First-principles data

HSE06@PBE gives the (110) surface of thortveitite-type Mg2As2O7 (space group C2/m) (5.2 Å film) an E<sub>vac</sub> − E<sub>CBM</sub> of 4.03 eV.
PBE gives the (110) surface of fluorite-type LuH2 (space group Fm-3m) (14.2 Å film) a height difference between the highest and lowest nuclei in the film of 12.65 Å and a shortest interatomic contact of 2.055 Å.
PBEsol gives the (11-20) surface of HfZrCO (space group R3m) (8.1 Å film) a surface energy σ of 2.86 J/m².
PBE gives the neutral Cu interstitial in ordered Cd<sub>0.5</sub>Hg<sub>0.5</sub>Te (space group P1) (24 atoms per supercell) a displacement d<sub>max</sub> of the most displaced host atom of 0.608 Å.
PBE gives AlSi<sub>5</sub>Ge<sub>6</sub> (space group Cm) (distant pair) a shortest Al–Al distance of 4.642 Å.
PBE gives Nb on the Ti site in TiWAl<sub>4</sub> (space group I-4m2) (site fraction 1/4) a lattice constant a of 3.940 Å, a cell length c of 24.12 Å, a mean dopant-site bond length (CN = 12) of 2.847 Å and an atomic volume change ΔΩ/Ω<sub>0</sub> of 0.372 %.
HSE06 gives the (10-10) surface of hexagonal-diamond Ge (space group P63/mmc) (6.9 Å film, hydrogen-capped) an E<sub>vac</sub> − E<sub>CBM</sub> of 3.24 eV.
r2SCAN+rVV10 gives a neutral Ru interstitial in RuBr3 (space group P63/mcm) (under +1.2% of biaxial strain in the (0001) plane, 24-atom cell) (remark: doubtful) a near-Fermi-level density of states (DOS, window half-width ≈ 0.4 eV) of 0.320 states/eV per atom.
When undoped MgSiN2 (wurtzite-type superstructure, orthorhombic, Pna21) is measured, the band gap is 5.6 eV (powder, X-ray absorption and emission spectroscopy). PBE0+D4 predicts that a neutral vacancy on the N sublattice (site 1 of 2) in orthorhombic MgSiN<sub>2</sub> (space group Pna2<sub>1</sub>) (32 atoms per supercell) (remark: doubtful) has a calculated largest energy gap near the Fermi level of 2.069 eV.
PBE gives a slab model of the (110) surface of ordered Sc<sub>0.5</sub>Al<sub>0.5</sub>N (slab thickness ca. 8 Å, Miller indices {100} in the underlying cubic lattice, Ga substitution at the outermost Sc positions) a VBM depth below vacuum of 4.82 eV.
PBEsol gives a neutral vacancy on the Al sublattice in a sheet of Al<sub>2</sub>BN<sub>3</sub> (24 atoms per supercell) a geometric thickness (center to center of the outermost atoms) of 0.000 Å, an average outward displacement of the defect's nearest neighbors of 0.213 Å and a displacement d<sub>max</sub> of the most displaced host atom of 0.214 Å.
PBEsol predicts that Sn substituting for Sb in LiSbS2 (space group C2/c) (under +0.5% of biaxial strain in the (100) plane ({112} on the underlying tetragonal axes), 25% Sn) has a lattice constant a of 7.567 Å, a lattice constant b of 7.634 Å, a cell length c of 6.617 Å, a mean dopant-site bond length (CN = 6) of 2.711 Å and an atomic volume change ΔΩ/Ω<sub>0</sub> of -0.476 %.
PBE predicts that the (111) surface of LaIn3 (space group Pm-3m) (10.9 Å film) (remark: doubtful: it includes the strain energy of another functional's geometry) has a surface energy σ of 0.68 J/m².
Experiment gives NaMnO2 (P-1) an ordered moment of 2.92 μB (for Mn, neutron powder diffraction). PBEsol predicts that NaMnO<sub>2</sub> (space group P-1) has a largest local magnetic moment (spin contribution) of 3.462 Bohr magnetons.
LDA gives InGa<sub>2</sub>SbAs<sub>2</sub> (space group P3m1) a lattice constant a of 4.178 Å and a cell length c of 10.25 Å.
rev-vdW-DF2 predicts that a two-dimensional (2D) nanosheet of W<sub>2</sub>MoS<sub>3</sub>Se<sub>3</sub> (space group Cm) (1-layer-thick film) (remark: doubtful) has a VBM depth below vacuum of 5.71 eV.